Simulation summary

Ba2CuTeO6 (space group C2/m) | PBE+D3 | unit-cell edge length a 10.396 Å | unit-cell parameter b 5.710 Å | unit-cell parameter c 10.189 Å | β 106.95 degrees
K3YF6 (space group P21/c) | r²SCAN+D3 (remark: the highest polar mode's) | zone-center transverse-optic mode frequency ωTO 418 1/cm
gold(III) chloride (space group P21/c) | PBE (remark: it relaxed far from the starting structure) | atomic volume 34.3 Å³ per atom [observed: volume 26.81 Å³/atom (diffraction)]
europium oxysulfate (space group C2/c) | vdW-DF2 | magnetic moment 1.33 μB/atom
kyawthuite (bismuth antimonate) (space group C2/c) | LAK | atomic volume 13.6 Å³ per atom [observed: volume 12.86 Å³/atom (293 K, diffraction)]
chalcopyrite zinc germanium phosphide | HSEsol | εs 11.3 [observed: static permittivity 11.48 (chalcopyrite)]
1T-zirconium disulfide | LDA | atomic volume 21.1 Å³ per atom
Bi2Hg3S2Cl8 (space group C2/m) | rVV10 | computed electronic band gap 2.72 eV [observed: band gap 3.26 eV (optical measurement)]
palmierite-type strontium phosphate | PBEsol | bulk modulus B0 95 GPa [observed: bulk modulus 89.5 GPa (powder, room-temperature synchrotron XRD in multianvil press to 20 GPa)]
Ba2ZnV2O8 (space group P21/c) | BLYP | atomic volume 16.6 Å³ per atom [observed: volume 15.12 Å³/atom (diffraction)]
B1 cerium monosulfide | r2SCAN (remark: in its own antiferromagnetic order) | magnetic moment 0.00 μB/atom
potassium palladium selenide (K2PdSe10) (space group Pbam), on the r2SCAN+rVV10 structure | PBE0 | computed electronic band gap 2.30 eV
RuO2 (space group Pa-3) | PBE+D3 | atomic volume 9.5 Å³ per atom [observed: RuO2 (P42/mnm): volume 10.46 Å³/atom (diffraction)]
EuCdGeSe4 (space group Ama2) | r²SCAN+D4 | unit-cell edge length a 10.684 Å | unit-cell parameter b 10.567 Å | unit-cell parameter c 6.701 Å [observed: a = 10.752, b = 10.627, c = 6.674 Å (293 K, X-ray diffraction, on the paper's own axes)]
sinoite (disilicon dinitride oxide) | HSEsol | G_iso 101 GPa | isotropic modulus of elasticity E 245 GPa | isotropic Poisson's ratio 0.210 | stiffness matrix element C11 332 GPa | stiffness matrix element C12 86.7 GPa | stiffness matrix element C13 56.1 GPa [observed: shear modulus 90.6 GPa (polycrystal, 100% dense, ultrasonic pulse-echo overlap and resonance), Young's modulus 216.5 GPa (polycrystal, 100% dense, ultrasonic pulse-echo overlap and resonance), Poisson's ratio 0.2 (polycrystal, 100% dense, ultrasonic pulse-echo overlap and resonance)]
Nb2CAs MAX phase (space group P63/mmc) | RPBE | unit-cell edge length a 3.352 Å | unit-cell parameter c 12.050 Å [observed: a = 3.31, c = 11.9 Å (MAX phase)]